## Sr₂Mn₂O₅ (Amm2)
r2SCAN+U results
volume: 13.5 Å^3/atom
observed: Sr2Mn2O5 (Pbam): volume = 12.58 Å³/atom (diffraction)

## LiYbSb (Pnma)
r2SCAN results
mass density: 7.06 g/cm³
formation energy ΔEcp relative to the most competing phases: -67 meV atom⁻¹
cohesive energy (E_coh): 3.10 eV per atom
total DOS at the Fermi energy: 0.26 per eV per atom

## Sr2TiMoO6 (Fm-3m)
HSE06 results
magnetic moment: 0.00 μB per atom

## Hg₂AuSe₂F (C2/m)
HSE06 results
calculated direct band gap: 3.50 eV

## Cr₂V₃O₆ (C2)
r2SCAN+U results
mass density: 5.22 g/cm³
formation energy ΔEcp relative to the most competing phases: 73 meV atom⁻¹
total DOS at the Fermi energy: 0.37 per eV per atom

## Cs₂Bi₂Ga₂O₇ (P3̄m1)
r2SCAN results
mass density: 5.69 g/cm³
formation energy ΔEcp relative to the most competing phases: -21 meV atom⁻¹
cohesive energy (E_coh): 4.16 eV per atom

## Zr₃Ti₃CoZn₂ (P6̄2m)
PBE results
heat of formation: -0.20 eV per atom

## ZrCl3 (Pmmn)
PBE0 results
volume: 33.7 Å^3/atom
observed: ZrCl3 (C2/m): volume = 40.84 Å³/atom (diffraction)

## Rb₆Ag₂OS (Fm3̄m)
HSE06 results
volume: 42.8 Å^3/atom

## Fe₂O(PO₄) (I4₁md)
HSE06 results
magnetic moment: 0.00 μB per atom

## Cs₂PdClF₅ (I4mm)
r2SCAN results
volume: 21.8 Å^3/atom

## Fe₃Co₂Si₃ (P6₃/mcm)
PBE results
calculated Eg: 0.00 eV

## KMnVO₄ (P3̄)
r2SCAN+U results
formation energy ΔEcp relative to the most competing phases: -14 meV atom⁻¹

## Heusler YPd₂Pb (Fm3̄m)
r2SCAN results
mass density: 10.55 g/cm³
formation energy ΔEcp relative to the most competing phases: 11 meV atom⁻¹
cohesive energy (E_coh): 4.53 eV per atom
total DOS at the Fermi energy: 0.46 per eV per atom

## Rb₂HgBr₄ (P2₁/m)
r2SCAN+rVV10 results
mass density: 4.50 g/cm³
formation energy ΔEcp relative to the most competing phases: 16 meV atom⁻¹
cohesive energy (E_coh): 2.57 eV per atom

## NaV₄O₁₀ (P2₁/m)
r2SCAN+U results
volume: 12.8 Å^3/atom

## FeAs2O6 (P-31m)
r2SCAN+U results
mass density: 5.47 g/cm³
formation energy ΔEcp relative to the most competing phases: -24 meV atom⁻¹

## rocksalt RbCl (Fm3̄m)
r2SCAN+rVV10 results
elastic shear modulus: 9 GPa
modulus of elasticity in tension: 23 GPa
observed: shear modulus = 7.8 GPa, Young's modulus = 21 GPa (cubic, polycrystal, 293 K)

## CoMnFe₂O₆ (R3)
r2SCAN+U results
maximum local magnetic moment: 3.90 μ_B
saturation magnetization: 0.47 T
FM stabilisation energy against the most favourable competing order: -79 meV per magnetic atom

## YCo₅ (P6/mmm)
r2SCAN with spin-orbit coupling, self-consistent results
magnetic anisotropy energy density K calculated self-consistently with r²SCAN: 3.24 MJ/m³
magnetocrystalline anisotropy energy per magnetic site in r2SCAN with self-consistent spin-orbit coupling: 0.335 meV

## Sm₄N₂S₃ (C2/m)
r2SCAN+rVV10 results
heat of formation: -2.20 eV per atom

## Ca₃P₂ (I4̄2d), without spin polarization
r2SCAN results
volume: 27.1 Å^3/atom

## BiTaO₄ (I4₁/a)
HSE06+D3 results
heat of formation: -2.20 eV per atom

## B-Ta₂O₅ (C2/c)
r2SCAN results
volume: 12.0 Å^3/atom
observed: Ta2O5 (Pmmm): volume = 12.73 Å³/atom (diffraction)